Calculated properties

SnMoS₂Se₂ (space group P6̄m2, no. 187); DFT-HSE06; calculated smallest direct gap 1.440 eV; hole mass (harmonic mean over directions) 0.956 m_e
PdPbF₆ (space group R3̄, no. 148), +2% biaxial strain in the (0001) plane, other dimensions held; AM05; calculated smallest direct gap 1.844 eV
chalcopyrite silver gallium sulfide (space group I4̄2d, no. 122), -1.5% biaxial strain in the (110) plane; DFT-HSE06; calculated smallest direct gap 2.285 eV; energy relative to the unstrained cell 3.260 meV/atom; mean in-plane stress, positive in tension -1.599 GPa; vs experiment: unstrained AgGaS2 (chalcopyrite, I-42d): band gap = 2.7 eV (298 K)
alpha-cristobalite silica (space group P4₁2₁2, no. 92), +3% uniaxial strain along [001], other dimensions held; DFT-HSE06; calculated smallest direct gap 7.358 eV; energy relative to the unstrained cell 2.075 meV/atom; uniaxial stress, positive in tension 1.486 GPa; vs experiment: unstrained SiO2 (P42/mnm): optical gap = 8.75 eV (single crystal, 290 K, optical absorption threshold)
strontiofluorite (strontium fluoride), +3% shear strain between [001] and [110]; DFT-PBEsol; calculated smallest direct gap 6.961 eV
Pb₂SnBr₆ (space group R3̄m, no. 166), at 2 GPa; RS-DDH; calculated smallest direct gap 3.176 eV
ordered BeS₀.₈Te₀.₂ (space group I4̄m2, no. 119); DFT-HSE06; calculated smallest direct gap 2.630 eV; hole mass (harmonic mean over directions) 0.431 m_e
Cu₄TiTe₄ (space group I4̄2m, no. 121); DSH; calculated smallest direct gap 2.049 eV
Li₂MgZnH₆ (space group R3, no. 146), at 12 GPa; DFT-HSE06; calculated smallest direct gap 4.689 eV
CsKCaBrI3 (space group Imm2), on the lattice of CsRbCaBrI3; DFT-r2SCAN; calculated smallest direct gap 4.487 eV
chalcopyrite zinc tin nitride, +2% uniaxial strain along [001], other dimensions held; DFT-HSE06; calculated smallest direct gap 1.077 eV
CsAgPtF₆ (space group P312, no. 149); DFT-HSE06; calculated smallest direct gap 4.261 eV